First-principles data

| Compound | Symmetry | Case | Theory | Remark | Result | measured |
|---|---|---|---|---|---|---|
| Au5Er | #216 | - | r2SCAN | - | magnetic moment 0.44 μB per atom | - |
| AgAlTe2 | P-4m2 | on the lattice of AgGaTe2 | r2SCAN | - | mean distance to the nearest neighbour 2.685 Å; mean distance from the Al site to its 4 nearest neighbours 2.656 Å | - |
| CuNi2Zr | #123 | on the lattice of TiNi2Cu | PBEsol | - | resistivity times mean free path, ρλ (in the basal plane) 12.54 10⁻¹⁶ Ω m²; resistivity times mean free path, ρλ (along c) 24.32 10⁻¹⁶ Ω m² | - |
| MgTaCo2 | P4/mmm | +1.6% biaxial strain in the (001) plane | PBEsol | - | lowest optical phonon at the zone centre (negative if imaginary) 138.7 cm⁻¹ | - |
| PtMoNb2 | #123 | - | M06-SX | - | computed band gap 0.00 eV | - |
| Al3MoTi4 | #139 | - | HISS | - | computed band gap 0.00 eV | - |
| Al2Zn3S5Se | #146 | -1.5% biaxial strain in the (0001) plane | PBEsol | - | energy relative to the unstrained cell 2.968 meV/atom; mean in-plane stress, positive in tension -1.563 GPa | - |
| RhCdTlCl6 | #149 | +0.5% biaxial strain in the (10-10) plane | PBEsol | - | computed smallest direct gap 1.715 eV | - |
| GaAlIn2Se4 | #1 | - | PBEsol | - | volume 25.8 Å³ per atom | - |
| Mg2Sn2S3Se | #25 | - | AM05 | - | formation energy -0.64 eV per atom | - |
| NiRh2LiC | #123 | on the lattice of MgRh2NiC | PBEsol | - | lowest optical phonon at the zone centre (negative if imaginary) 11.93 cm⁻¹ | - |
| ZnGaIrCa | #160 | - | PET-OMAD-S (machine-learned potential) | - | lowest optical phonon at the zone centre (negative if imaginary) 90.92 cm⁻¹ | - |
| Mo2C | #162 | - | r2SCAN | - | lowest optical phonon at the zone centre (negative if imaginary) 125.0 cm⁻¹ | - |
| Cd3PbSe2S2 | #5 | - | MS1 | - | electron effective mass 0.83 electron masses | - |
| NiCuBa2O4 | #12 | -2% biaxial strain in the (001) plane | SCAN0 | - | largest spin moment on one atom 0.670 μB | - |
| MnHfGe | #189 | - | PBEsol | - | density of states within about 0.4 eV of the Fermi level 0.842 states/eV per atom; highest zone-centre vibration of the computed cell 294.1 cm⁻¹ | - |
| Zn4Cd4S5Se3 | #160 | - | PBEsol | - | elastic constant C13 43.54 GPa; elastic constant C33 117.7 GPa; elastic constant C44 17.68 GPa; Poisson's ratio (Hill average) 0.346; longitudinal speed of sound in a polycrystal 4.283 km/s; transverse speed of sound in a polycrystal 2.079 km/s | - |
| LiVPtZn | F-43m | on the lattice of LiNbPtZn | r2SCAN | - | mean distance to the nearest neighbour 2.663 Å; mean distance from the V site to its 8 nearest neighbours 2.663 Å | - |
| Y2GaScN4 | #65 | - | PET-OMAD-S (machine-learned potential) | - | volume 12.6 Å³ per atom | - |
| CuAu2AgIn | P3m1 | - | RPA@r2SCAN | doubtful: it includes the strain energy of another functional's geometry | formation energy -0.01 eV per atom | - |
| Ba3S2Se | #164 | - | MS-B86bl | - | computed band gap 2.53 eV | - |
| SrCaPt2Ge6 | Amm2 | - | HSE06 | - | computed band gap 0.00 eV | - |
| Al2InSb3 | #44 | - | PET-OMAD-S (machine-learned potential) | - | bulk modulus 45 GPa | - |
| D022-Mn3Ga | I4/mmm | +1% uniaxial strain along [001] | r2SCAN | - | lowest optical phonon at the zone centre (negative if imaginary) 180.3 cm⁻¹ | - |
| VScSi | #129 | - | r2SCAN | - | lattice constant a 3.721 Å; lattice constant c 7.180 Å; density 4.142 g/cm³; mean distance to the nearest neighbour 2.610 Å; mean distance from V to its 8 nearest neighbours 2.587 Å | - |
| Ga2Cd3ZnSr2Si2 | #5 | - | r2SCAN+SOC | - | density of states within about 0.2 eV of the Fermi level 0.229 states/eV per atom | - |
| InAlPSb | R3m | - | SG4 | - | volume 27.0 Å³ per atom | - |
| RbPSe3 | #71 | - | PET-OMat-S (machine-learned potential) | - | volume 34.1 Å³ per atom | RbPSe3 (P3121): volume 29.22 Å³/atom (100 K, diffraction) |
| CdZn4S3Te2 | R3m | at 4 GPa | HSE06 | - | change in volume -5.916 % | - |
| SrNa2SiO4 | #121 | - | AM05 | - | computed smallest direct gap 4.440 eV | - |
| CoPd3 | Pm-3m | - | HSE06 | - | density of states within about 0.4 eV of the Fermi level 0.531 states/eV per atom; spin polarisation near the Fermi level -49.52 %; highest zone-centre vibration of the computed cell 244.9 cm⁻¹; largest spin moment on one atom 2.620 μB | CoPd3 (phase not stated): ordered moment 2 μB (for Co, neutron diffraction) |
| Ag8Re | #139 | - | MACE-MPA-0 (machine-learned potential) | - | bulk modulus 97 GPa | - |